First-principles data

orthorhombic tridymite (SiO2) (C2221, No. 20)
functional: PBEsol
lattice parameter a: 5.001 Å
lattice parameter b: 8.877 Å
cell parameter along the c axis: 8.316 Å
measured: a = 5.034, b = 8.755, c = 8.212 Å (diffraction, on the paper's own axes)

h-ScN
functional: SevenNet-0 (machine-learned potential)
E_f: -1.84 eV/atom
measured: ScN (Fm-3m): formation enthalpy -75 kcal/mol (298 K)

SnSe2, two-dimensional (2D) nanosheet
functional: PBEsol
VBM depth below vacuum: 5.93 eV

Ga3Se2S, two-dimensional (2D) nanosheet
functional: PBEsol
VBM depth below vacuum: 5.98 eV

Cu2Ti, (001) surface slab, thickness: approx. 9 Å, indexing: ordered cell, substitution: Ru for outermost Cu
functional: optB88-vdW
theoretical energy gap: 0.00 eV

HfNbSe4 (P2/m), sheet, 1 layer
functional: LDA
WF: 5.17 eV

Zr2VCoH6 (Amm2)
functional: r2SCAN
remark: doubtful: it includes the strain energy of another functional's geometry
E_f: -0.37 eV/atom

TiSnO4 (I-4m2)
functional: LDA
volume: 12.4 Å³/atom

trigonal ordered Ga0.5In0.5Sb (11-20) (P3m1, No. 156), thickness t = 6.6 Å
functional: PBE
CBM depth below vacuum: 4.40 eV

rhombohedral ScGeBiTe4 (R3m, No. 160), two-dimensional (2D) nanosheet, 1L
functional: rev-vdW-DF2
remark: doubtful
CBM depth below vacuum: 4.99 eV

rhombohedral SnInCuGeO6 (R3, No. 146)
functional: SCAN
remark: doubtful: it includes the strain energy of another functional's geometry
excess enthalpy over a mechanical mixture of R3 CuInSn2O6 and R3 CuInGe2O6: 35.07 meV/atom

orthorhombic ZnMg2O3 (001) (Immm, No. 71), thickness t = 13.6 Å
functional: PBE
theoretical smallest valence-to-conduction band gap at the same k-point: 1.445 eV

rhombohedral ZnGeN2 (R3m, No. 160), S replacing N (SN) (next to 3 Ge and 1 Zn), substituted fraction x = 1/14
functional: PBE
lattice parameter a: 3.303 Å
cell parameter along the c axis: 16.11 Å
average distance from the impurity site to the 4 nearest atoms: 2.360 Å
relative change in mean atomic volume: 5.910 %

wurtzite AlN (P63mc), (10-10) surface, 10.8 Å film
functional: rSCAN
VBM depth below vacuum: 5.93 eV
measured: AlN (P63mc): ionisation energy 9.5 eV (air-exposed epitaxial film, unchanged after sputter and anneal, synchrotron ARUPS)

ThCd3 (P63/mmc), (0001) surface, 7.3 Å film
functional: r2SCAN
remark: doubtful
density of states N(E) averaged over approximately E_F ± 0.2 eV: 0.751 states/eV per atom

trigonal HfCs2F6 (P-3m1, No. 164)
functional: vdW-DF-C09
volume: 18.0 Å³/atom
measured: volume 19.65 Å³/atom (diffraction)

hexagonal TaMo2WN4 (P-6m2, No. 187), neutral W-on-Mo antisite (WMo), 32-atom supercell
functional: r2SCAN
density of states N(E) averaged over approximately E_F ± 0.4 eV: 0.313 states/eV per atom

Fe9In2GeC3 (P-3m1)
functional: RPBE
remark: doubtful: it includes the strain energy of another functional's geometry
E_f: 0.14 eV/atom

Ta2W2Se5Te3 (P3m1), neutral Te-on-W antisite (next to 6 Se), 36-atom cell, from the pure elements
functional: optB88-vdW
remark: doubtful: it includes the strain energy of another functional's geometry
E_f: 4.16 eV

monoclinic ordered AlP0.5As0.5 (Cm, No. 8)
functional: PBEsol0
theoretical energy gap: 2.69 eV

cristobalite-type GeO2 (P41212, No. 92), Al replacing Ge (AlGe), substituted fraction x = 1/8
functional: PBEsol+D3(BJ)
cell spin magnetic moment: 0.963 μ_B
largest atomic spin magnetic moment: 0.180 μ_B

orthorhombic CaI2 (001) (Pnnm, No. 58), thickness t = 9.1 Å
functional: r2SCAN
surface energy per unit area: 0.27 J m⁻²

rhombohedral InAlO3 (R32, No. 155), neutral Al-on-In antisite (AlIn), 40-atom supercell
functional: revPBE
theoretical maximum gap around the Fermi energy: 2.632 eV
theoretical energy separation between the highest filled and lowest empty states: 2.632 eV

θ-Al2O3 (100), thickness t = 17.4 Å
functional: RPBE
VBM depth below vacuum: 6.69 eV

hexagonal SiC (10-10) (P63/mmc, No. 194), thickness t = 9.9 Å
functional: PBE
density of states N(E) averaged over approximately E_F ± 0.2 eV: 0.414 states/eV per atom

ferroelectric NaNO2 (100), thickness t = 5.3 Å
functional: r2SCAN
theoretical smallest valence-to-conduction band gap at the same k-point: 2.754 eV
measured: bulk NaNO2 (Imm2): optical gap 3.22 eV (77 K, optical absorption onset)

monoclinic ordered Sc0.5Al0.5BN2 (Pm, No. 6)
functional: PBEsol
CBM effective mass: 0.88 m₀

B20 MnGe
functional: PBE
largest atomic spin magnetic moment: 2.168 μ_B
measured: ordered moment 1.81 μB (for Mn, in a model of a helix of constant moment, at 1.8 K, by neutron diffraction, on a powder)

trigonal ordered SrAl0.25In0.75Sn (P3m1, No. 156)
functional: r2SCAN
ρ: 5.357 g/cm³
average nearest-neighbour interatomic distance: 3.043 Å
lattice parameter a: 4.767 Å
cell parameter along the c axis: 18.85 Å
average distance between In and its 7 nearest neighbours: 3.136 Å
average distance between Al and its 7 nearest neighbours: 3.097 Å

La2ScInO6 (P21/c), (010) surface, 11.7 Å film
functional: B3LYP
theoretical smallest valence-to-conduction band gap at the same k-point: 4.614 eV

M'-type TaYO4 (010), thickness t = 5.4 Å
functional: PW91
CBM depth below vacuum: 2.84 eV

rhombohedral In2ZnGeO6 (R-3, No. 148), Bi replacing Ge (BiGe), substituted fraction x = 1/4
functional: PBE
remark: doubtful
cell spin magnetic moment: 0.481 μ_B
largest atomic spin magnetic moment: 0.086 μ_B